NpCuPO in P4/nmm by r²SCAN => net magnetic moment 0.00 μB/atom
P4O6 in Cmcm by r2SCAN+D4 => volume 16.4 Å³/atom; vs experiment: P4O6 (P21/m): volume 16.60 Å³/atom (diffraction)
CsI in Imma by GGA-PBE => formation energy -1.46 eV/atom; vs experiment: CsI (B2, Pm-3m): formation enthalpy -336.7 kJ/mol (298 K)
Sc2MnH6 in Fm-3m by r²SCAN => computed band gap 0.00 eV
RbAu4 in Cmcm by r²SCAN => net magnetic moment 0.00 μB/atom
La2Pt in P2_1/c by r²SCAN => volume 31.4 Å³/atom
Ag3HgF3 in R3m by HSE => formation energy -1.01 eV/atom
Na3ScZrSe5 in Cm by HSE => computed least direct gap 1.60 eV
RbTlCrF4 in I-4m2 by r2SCAN+U => net magnetic moment 0.00 μB/atom
ordered Ba0.5Sr0.5Te in R-3m by GGA-PBE => net magnetic moment 0.00 μB/atom
NaH2BS3O12 in P1 by HSE => computed band gap 8.31 eV
MgNi3GeSe2 in R-3m by r²SCAN => density 6.43 g/cm³, energy above competing phases 239 meV/atom, cohesive energy 3.92 eV/atom, states at Fermi level 0.40 per eV per atom
Cr2Ru2Ge in R-3m by GGA-PBEsol => net magnetic moment 0.06 μB/atom
rock-salt LuN by r²SCAN => bulk modulus 186 GPa
P2O2F4 in P-1 by HSE => computed band gap 6.83 eV
Y2MgS2F4 in I4mm by r²SCAN => formation energy -3.38 eV/atom
Co2GaS3Cl in Cm by r²SCAN => largest atomic moment 2.27 μB, magnetisation 0.00 T, lead of parallel spins over the best other order -108.1 meV per magnetic atom
Tm2Pt2Sn in P4/mbm by GGA-PBE (remark: 4f moments left out) => net magnetic moment 0.00 μB/atom
Ba2CrRuO6 in P-3m1 by r²SCAN => volume 14.2 Å³/atom
KRuF6 in R-3m by r²SCAN => density 3.54 g/cm³, energy above competing phases -162 meV/atom, cohesive energy 3.93 eV/atom
La2WO6 in I-42m by HSE => volume 16.6 Å³/atom; vs experiment: La2WO6 (Pmn21): volume 15.04 Å³/atom (298 K, diffraction)
AuInTe2 in Ibam by HSE => computed band gap 1.28 eV
LiMnGaF7 in C2 by r2SCAN+U => largest atomic moment 3.23 μB, magnetisation 0.00 T, lead of parallel spins over the best other order -1 meV per magnetic atom
OsN2F4 in C2/m by r²SCAN => density 4.28 g/cm³, energy above competing phases 90 meV/atom, cohesive energy 4.27 eV/atom
Ta3Mo2Ga3C in P6_3/mcm by GGA-PBE => volume 14.8 Å³/atom
CuCo6O7 in C2/m by r2SCAN+U => largest atomic moment 2.58 μB, magnetisation 0.00 T, lead of parallel spins over the best other order -60.3 meV per magnetic atom
EuSi(PO4)2 in P-3 by r²SCAN => formation energy -2.77 eV/atom
Mg2PCl in R-3m by r2SCAN+rVV10 => formation energy -1.23 eV/atom
Na2SiO3 in Cmc2_1 by r2SCAN+rVV10 => formation energy -2.58 eV/atom; vs experiment: formation enthalpy -1526 kJ/mol (298 K)
LaLuS3 in Pnma by GGA-PBE => formation energy -2.11 eV/atom
beta-PtO2 in Pnnm by HSE06+D3 => volume 10.4 Å³/atom
BaOsCl6 in P-1 by r2SCAN+rVV10 => largest atomic moment 1.14 μB, magnetisation 0.00 T